## CdS (cadmium(II) sulfide) (#187)
optB88-vdW results
remark: doubtful
electronic DOS in a window of about ±0.4 eV centered on the Fermi energy: 0.201 states/eV per atom

## Ta2NbCN2 (#44)
revTPSS results
electronic DOS in a window of about ±0.4 eV centered on the Fermi energy: 0.242 states/eV per atom

## TaW2MoSe8 (#156), -2.4% isotropic strain within the (0001) plane
GFN1-xTB (tight binding) results
electronic DOS in a window of about ±0.4 eV centered on the Fermi energy: 0.315 states/eV per atom
energy relative to the unstrained structure: 12.81 meV/atom
avg. in-plane stress (+ = tension): -4.503 GPa

## TaSbS5 (#10)
DFT-PBEsol results
electronic DOS in a window of about ±0.4 eV centered on the Fermi energy: 0.300 states/eV per atom

## W2MoReTe8 (#6), +1.6% isotropic strain within the (001) plane
DFT (r2SCAN) results
electronic DOS in a window of about ±0.4 eV centered on the Fermi energy: 0.390 states/eV per atom

## Mn2PtPd (#47)
DFT-PBE results
electronic DOS in a window of about ±0.4 eV centered on the Fermi energy: 0.500 states/eV per atom
largest local magnetic moment (spin contribution): 3.713 Bohr magnetons
measured: Mn2PtPd (L1_0 (CuAu-I type), Pt/Pd disordered, P4/mmm): ordered moment 4.093 μB (for Mn, 296 K, neutron powder diffraction)

## C14 Laves phase MgZn2
DFT-PBEsol results
remark: doubtful
electronic DOS in a window of about ±0.4 eV centered on the Fermi energy: 0.263 states/eV per atom

## CuGaSTe (Amm2)
optB86b-vdW results
electronic DOS in a window of about ±0.4 eV centered on the Fermi energy: 0.215 states/eV per atom

## RuCo2NiSi8 (C2/m), +2% biaxial strain in the (100) plane
DFT (r2SCAN) results
electronic DOS in a window of about ±0.4 eV centered on the Fermi energy: 0.347 states/eV per atom
avg. in-plane stress (+ = tension): 6.157 GPa

## Ge2Si5C5 (#8)
MS2 results
electronic DOS in a window of about ±0.4 eV centered on the Fermi energy: 0.255 states/eV per atom

## Cd4InGaO6 (#10)
DFT-PBE results
electronic DOS in a window of about ±0.4 eV centered on the Fermi energy: 0.173 states/eV per atom

## RuIr2NbO8 (#44)
LAK results
electronic DOS in a window of about ±0.4 eV centered on the Fermi energy: 0.380 states/eV per atom

## LiTiWO5 (Amm2), +1.5% uniaxial strain along [001]
DFT (r2SCAN) results
remark: doubtful
electronic DOS in a window of about ±0.4 eV centered on the Fermi energy: 0.283 states/eV per atom

## Nb3Ru6Co2Ni (#25)
DFT (r2SCAN) results
electronic DOS in a window of about ±0.4 eV centered on the Fermi energy: 0.954 states/eV per atom

## TiNbN2 (#12), -2% isotropic strain within the (001) plane
DFT-PBE results
electronic DOS in a window of about ±0.4 eV centered on the Fermi energy: 0.419 states/eV per atom

## CSi2 (#12)
LAK results
electronic DOS in a window of about ±0.4 eV centered on the Fermi energy: 0.267 states/eV per atom

## TaW2SnSe8 (Pmm2)
optB88-vdW results
electronic DOS in a window of about ±0.4 eV centered on the Fermi energy: 0.434 states/eV per atom

## MnTe (manganese(II) telluride) (#63)
WC results
electronic DOS in a window of about ±0.4 eV centered on the Fermi energy: 0.644 states/eV per atom
largest local magnetic moment (spin contribution): 3.733 Bohr magnetons
measured: MnTe (NiAs type, P63/mmc): ordered moment 5 μB (for Mn)

## HfMo2N3 (#194)
WC results
electronic DOS in a window of about ±0.4 eV centered on the Fermi energy: 0.349 states/eV per atom

## Sn2GeSiTe8 (#111)
SCAN results
electronic DOS in a window of about ±0.4 eV centered on the Fermi energy: 0.587 states/eV per atom

## TiP (titanium monophosphide) (#225), relaxed from the rocksalt structure
LDA (VWN) results
electronic DOS in a window of about ±0.4 eV centered on the Fermi energy: 0.630 states/eV per atom

## ScRh6C2S2 (#6)
BLYP results
electronic DOS in a window of about ±0.4 eV centered on the Fermi energy: 0.646 states/eV per atom

## Pt4AlTlP3I3 (#156)
DFT (r2SCAN) results
electronic DOS in a window of about ±0.4 eV centered on the Fermi energy: 0.407 states/eV per atom

## Sr5V5Si6 (#8)
DFT (r2SCAN) results
electronic DOS in a window of about ±0.4 eV centered on the Fermi energy: 0.486 states/eV per atom